Calculated properties

* YAgO2 in P63/mmc, at 12 GPa: DFT (r2SCAN) mean electronic relative permittivity 4.809, long-wavelength refractive index (mean over directions) 2.193
* GaAl2N3 in I-4m2, -3% biaxial strain in the (001) plane, other dimensions held: HSE06@PBE calculated smallest direct gap 5.073 eV [measured: GaAl2N3 (alloy, P63mc): band gap = 4.87 eV (film, optical transmittance and reflectance)]
* CuBa2O3 in Immm: PBEsol+DMFT largest lasting moment of a d shell in the paramagnet 0.050 μB, largest instantaneous moment of a d shell 0.689 μB, mass enhancement of the quasiparticles 1.196
* CuPtYLa in Amm2: DFT-PBEsol volume 22.7 Å³ per atom
* MoTa5 in P-1: hybrid DFT (HSE06) density of states within about 0.4 eV of the Fermi level 0.888 states/eV per atom
* BaSeSO6 in R3: optPBE-vdW energy of formation -1.53 eV per atom
* HgCdS2 in P-4m2, under 4 GPa: Stillinger-Weber (force field) lowest optical phonon at the zone centre (negative if imaginary) 60.65 cm⁻¹
* AlP2 in P6/mmm: r2SCAN+D3(BJ) volume 15.0 Å³ per atom